Q: What does HSE give for a (11-20)-oriented ordered Cd0.8Zn0.2O surface (#160) (7.0 Å thick)?
A: The theoretical smallest direct gap is 1.892 eV.
When Cd0.8Zn0.2O (alloy, Fm-3m) is measured, the optical gap is 2.52 eV (film, Optical gap).

Task: estimate the HSE result for InPS2Se2 (C2).
Answer: theoretical smallest direct gap 2.964 eV

Q: What does HISS give for WSSe (#62)?
A: The theoretical smallest direct gap is 2.013 eV and the hole mass (harmonic mean over directions) is 0.655 m_e.
Experiment gives WSSe (alloy, P63/mmc) an optical gap of 1.77 eV (1 layer, micro-photoluminescence peak).

Task: estimate the rev-vdW-DF2 result for lead hafnate (PbHfO3) (#12).
Answer: theoretical smallest direct gap 2.905 eV
When PbHfO3 (perovskite, Pbam) is measured, the band gap is 3.4 eV (optical measurement).

Task: estimate the r²SCAN result for the (11-20) surface of NaGaSi (P63/mmc) (8.2 Å film).
Answer: theoretical smallest direct gap 0.542 eV

Task: estimate the HSE result for a (11-20)-oriented SrSnTeO6 surface (#149) (5.3 Å thick).
Answer: theoretical smallest direct gap 3.725 eV

Q: What does GGA-PBEsol give for a (110)-oriented BeTlCl3 surface (#12) (13.5 Å thick)?
A: The theoretical smallest direct gap is 4.149 eV.

Q: What does GGA-PBEsol give for a (100) film of potassium cuprate(III) (KCuO2) (~9 Å thick, outermost K replaced by Rb)?
A: The theoretical smallest direct gap is 0.836 eV.

Task: estimate the HSE result for a (010)-oriented Cd3SSeTe surface (#9) (3.8 Å thick).
Answer: theoretical smallest direct gap 2.687 eV

Q: What does HSE give for a (11-20)-oriented InAlBP3 surface (#156) (7.4 Å thick)?
A: The theoretical smallest direct gap is 1.633 eV.

Task: estimate the HISS result for SrZn2P2 (#139).
Answer: theoretical smallest direct gap 1.632 eV and hole mass (harmonic mean over directions) 0.322 m_e
Measurements on SrZn2P2 (P-3m1) find a smallest direct gap of 1.89 eV (powder, diffuse reflectance).

Task: estimate the HSE06+D3 result for a sheet of WMoSe2Te2 (#8) (2 monolayers).
Answer: theoretical smallest direct gap 1.557 eV

Task: estimate the HSE result for a (10-11)-oriented LaBiO3 surface (#148) (10.2 Å thick).
Answer: theoretical smallest direct gap 4.069 eV

Q: What does GGA-PBEsol give for the (100) surface of Cs3H2F (I4/mmm) (4.3 Å film)?
A: The theoretical smallest direct gap is 2.546 eV.

Q: What does r²SCAN give for a (010)-oriented BaCuBiSe3 surface (#11) (6.2 Å thick)?
A: The theoretical smallest direct gap is 1.035 eV.

Q: What does GGA-PBEsol give for Fr4RbBr5 (Immm)?
A: The theoretical smallest direct gap is 3.833 eV.